First-principles data

BaCaZn2Bi2H2 (space group No. 6), 2 + 2 superlattice by r2SCAN meta-GGA → volume 23 Å³/atom
Sr4CuAuBi2 (space group No. 123), 1 + 1 superlattice by PET-MAD-S 1.6+D3(BJ) (machine-learned potential) → formation energy -0.8 eV/atom
V4W2MnFe (space group No. 25) by GGA-PBEsol → net magnetic moment 0.0 μB/atom
V2B3 (space group No. 63) by GGA-PBEsol → volume 8 Å³/atom; vs experiment: volume 8.41 Å³/atom (diffraction)
wolframite-type manganese molybdate (space group No. 13) by HSE06 hybrid DFT → net magnetic moment 0.8 μB/atom
Pb3SnO (space group No. 221) by HISS → volume 25 Å³/atom
U2CuAuSn2 (space group No. 164), 2 + 2 superlattice by r2SCAN meta-GGA → net magnetic moment 1.0 μB/atom
hcp yttrium by r2SCAN meta-GGA → volume 34 Å³/atom; vs experiment: volume 33.79 Å³/atom (diffraction)
VCr2 (space group No. 139) by r2SCAN meta-GGA → density of states within about 0.4 eV of the Fermi level 0.601 states/eV per atom
magnesium silicide (Mg2Si) (space group No. 225) by OFR2 → volume 21 Å³/atom; vs experiment: volume 21.22 Å³/atom (diffraction)
V4C2SnGe (space group No. 164), 2 + 2 superlattice by HSE06 hybrid DFT (remark: doubtful: it includes the strain energy of another functional's geometry) → formation energy -0.5 eV/atom
LiPdCu6 (space group No. 123), 1 + 1 superlattice by DFT-LDA → density of states within about 0.4 eV of the Fermi level 0.278 states/eV per atom
Hf2Sn2S2Se5Te (space group No. 156), 2 + 2 superlattice by r2SCAN+D3(BJ) → density 6.394 g/cm³, mean distance to the nearest neighbour 2.662 Å, lattice constant a 3.772 Å, lattice constant c 24.89 Å, mean distance from Sn to its 6 nearest neighbours 2.674 Å, mean distance from Hf to its 6 nearest neighbours 2.687 Å
Sr2MgH6 (space group No. 164) by LMBJ → theoretical band gap 4.3 eV
ZrTiTaVN2 (space group No. 25), 1 + 1 superlattice by r2SCAN meta-GGA → density of states within about 0.4 eV of the Fermi level 0.473 states/eV per atom
BaSrMg4Cu2In2 (space group No. 99), 1 + 1 superlattice by GGA-PBEsol → volume 25 Å³/atom